DFT results

- ZrFeGe2 (Immm): GGA-PBE net magnetization 0.33 μB/atom
- Al2SiO5 (C2/c): SCAN (remark: doubtful: it includes the strain energy of another functional's geometry) energy difference ΔE with respect to the P-1 phase 80.70 meV/atom
- InGaAlP3 (Imm2, no. 44): PBEsol+D3(BJ) directionally averaged hole effective mass (harmonic mean) 0.233 m_e
- GeSi5N8 (I-4, no. 82), +3% biaxial strain in the (110) plane: HSE06@PBE computed band gap Eg 4.41 eV
- Cs2RbCl3 (I4/mmm, no. 139): GGA-PBE K0 13 GPa
- 2H-GaP, -0.8% uniaxial strain along [0001]: GGA-PBEsol (remark: doubtful) mean electronic dielectric constant ε∞ 10.34; vs experimental value: unstrained GaP (cubic, F-43m): electronic permittivity 9.11
- TeSnO4 (Cmmm, no. 65): GGA-PBEsol cell length a 6.957 Å, b-axis lattice constant 6.973 Å, unit-cell parameter c 3.300 Å, density 6.437 g/cm³, mean NN distance 2.098 Å
- ZrTl (P4/nmm, no. 129): r²SCAN+rVV10 computed band gap Eg 0.00 eV
- TaTiAl6 (C2/m): GGA-PBEsol computed band gap Eg 0.00 eV
- Cr2I2ClBr3, sheet: GGA-PBE (remark: doubtful) E_vac − E_CBM 4.89 eV
- WMo2 (P-3m1): GGA-PBEsol cell length a 4.439 Å, unit-cell parameter c 2.718 Å, density 13.45 g/cm³, mean NN distance 2.716 Å, minimum first-shell distance around W 2.718 Å, largest W–ligand distance in the first coordination shell 2.720 Å
- InCl (Pm-3m): r²SCAN density 4.522 g/cm³, mean NN distance 3.297 Å, cell length a 3.807 Å, average distance from the In site to its 8 nearest neighbors 3.297 Å; vs experimental value: InCl (cubic, P213): density 4.19 g/cm³ (298 K)
- TaW2Mo2C5 (P3m1, no. 156), +3% shear strain between [1-100] and [0001]: MACE-MPA-0 (machine-learned potential) energy relative to the unstrained structure 3.721 meV/atom, tangential stress 3.782 GPa
- GeP2Se4 (I-4m2): GGA-PBE density 4.957 g/cm³, mean NN distance 2.584 Å, cell length a 5.320 Å, unit-cell parameter c 10.66 Å, average distance from the P site to its 6 nearest neighbors 2.631 Å
- La5YO9 (Cm, no. 8), -1.2% biaxial strain in the (010) plane: GGA-PBEsol me* 1.35 m_e
- LiF2H (R-3m, no. 166), +1% biaxial strain in the (0001) plane: PBE+D3(BJ) atomic volume 8.7 Å^3/atom
- WMo2VSe8 (P-6m2, no. 187): rVV10 net magnetization 0.07 μB/atom
- Au2Cu2InBi (I4mm): MACE-MPA-0 (machine-learned potential) E_f -0.05 eV per atom
- SbBP2 (P3m1, no. 156): r²SCAN (remark: without LO-TO splitting) highest optical phonon frequency at Γ 789 cm⁻¹
- Mn6Ag3O13 (C2/m, no. 12): PBE+U net magnetization 0.86 μB/atom
- palmierite-type Sr3P2O8, +1.6% biaxial strain in the (0001) plane: mBJ directionally averaged hole effective mass (harmonic mean) 2.557 m_e
- Zn2SnGeO6 (R3), +1.5% biaxial strain in the (10-10) plane: GGA-PBEsol computed minimum direct band gap 1.208 eV
- NiAs-type NiTe: PET-OMat-S (machine-learned potential) atomic volume 18.4 Å^3/atom; vs experimental value: volume 18.15 Å³/atom (diffraction)
- CsCl-type CoAl, at 5 GPa: AM05 D(E) averaged from about 0.2 eV below to about 0.2 eV above EF 0.426 states/eV per atom, avg. Fermi velocity vF 3.208 10⁵ m/s
- SbBN2 (P-6m2, no. 187): rev-vdW-DF2 E_f 1.07 eV per atom
- NiSi3P4 (I-42m, no. 121), at 6 GPa: GGA-PBE computed minimum direct band gap 0.540 eV
- NaBiRu2O6 (P4mm, no. 99): GGA-PBEsol (remark: doubtful) largest single-site spin moment (m_max) 0.000 μ_B
- NaH (Fm-3m), -2.4% uniaxial strain along [001]: GGA-PBEsol density 1.469 g/cm³, mean NN distance 2.338 Å, minimum first-shell distance around Na 2.338 Å, largest Na–ligand distance in the first coordination shell 2.408 Å, average Poisson strain 0.523 %; vs experimental value: unstrained NaH (Fm-3m): density 1.36 g/cm³ (298 K)
- Ba2CaMoO6 (Fm-3m, no. 225), -3% biaxial strain in the (001) plane: GGA-PBE (remark: doubtful) directionally averaged hole effective mass (harmonic mean) 1.788 m_e
- InYSb2N4 (Pmm2, no. 25): PET-OMAD-S (machine-learned potential) atomic volume 14.5 Å^3/atom
- CuAl2-type CrSb2, spins ferromagnetic: GGA-PBE D(E) averaged from about 0.4 eV below to about 0.4 eV above EF 0.693 states/eV per atom, near-EF spin polarization 22.64 %, largest single-site spin moment (m_max) 2.289 μ_B; vs experimental value: CrSb2 (marcasite, Pnnm): ordered moment 1.94 μB (for Cr, neutron diffraction)
- MgSnO2 (P4mm, no. 99): rev-vdW-DF2 atomic volume 18.0 Å^3/atom